## SrCaTi2O6 (I-42m), -2.4% biaxial strain in the (001) plane
r2SCAN+D3(BJ)-ATM results
remark: doubtful
me*: 0.92 m0

## Ga4Al3P7 (R3m), +1% biaxial strain in the (0001) plane
PBE+D3 results
calculated electronic band gap: 1.56 eV

## ScNbFe4 (P-6m2), at 7.5 GPa
DFT-PBE results
magnetic moment per atom: 0.87 Bohr magnetons per atom
experiment: Sc0.5Nb0.5Fe2 (alloy, P63/mmc) at ambient pressure: saturation moment per atom = 0.1433 μB (4 K, magnetometry)

## double perovskite Cs2NaBiI6, +1.5% biaxial strain in the (111) plane
DFT (r2SCAN) results
a: 12.43 Å
crystal density: 4.359 g/cc
avg. NN distance rNN: 3.330 Å
shortest Bi nearest-neighbour distance: 3.072 Å
d_max from Bi to its first coordination shell: 3.072 Å
out-of-plane strain normal to (111): -1.367 %

## ScAlN2 (Cm)
revTPSS results
calculated direct gap Eg,dir: 2.408 eV

## Ti2NbAl5 (Pmm2), -2% biaxial strain in the (100) plane
DFT-PBE results
a: 3.980 Å
b-axis length: 3.958 Å
unit-cell parameter c: 8.024 Å
crystal density: 4.250 g/cc
avg. NN distance rNN: 2.748 Å
shortest Al nearest-neighbour distance: 2.719 Å

## MnCoNi2 (Pmmm), -2.4% uniaxial strain along [100]
MEAM (force field) results
strain energy: 4.642 meV/atom
uniaxial stress (+ tensile, − compressive): -5.683 GPa

## Zn3CdSn2O8 (Pm), -1.2% uniaxial strain along [001]
DFT-PBEsol results
calculated direct gap Eg,dir: 0.732 eV